Computed values

Calculations on strontium vanadium oxide (Sr5V3O13) (P-3, #147) with r2SCAN+U yield a V/N of 15.2 A^3/atom.

Calculations on calcium lanthanum manganese oxide (Ca2LaMn2O7) (Cmc21, #36) with r²SCAN yield a V/N of 11.8 A^3/atom.

With r²SCAN, we obtain for TmAg3Cl6 (R-3) a V/N of 24.8 A^3/atom.

With HSE, we obtain for gallium monoxide (Pbca, #61) a V/N of 14.5 A^3/atom.

Calculations on GdAg14Cd6InSn6Te14Se14 (P1, #1) with r2SCAN+rVV10 yield a V/N of 30.1 A^3/atom.

With r2SCAN+U, we obtain for manganese(II) orthophosphate (P21/c, #14) a V/N of 12.3 A^3/atom. Experiment gives Mn3(PO4)2 (P21/c) a volume of 12.00 Å³/atom (diffraction).

With r2SCAN+rVV10, we obtain for cesium zirconium nitride (CsZr3N4) (R-3m, #166) a V/N of 14.6 A^3/atom.

With r²SCAN, we obtain for hexagonal barium monoaluminate (P63, #173) a V/N of 14.9 A^3/atom. When BaAl2O4 (P63) is measured, the volume is 14.95 Å³/atom (diffraction).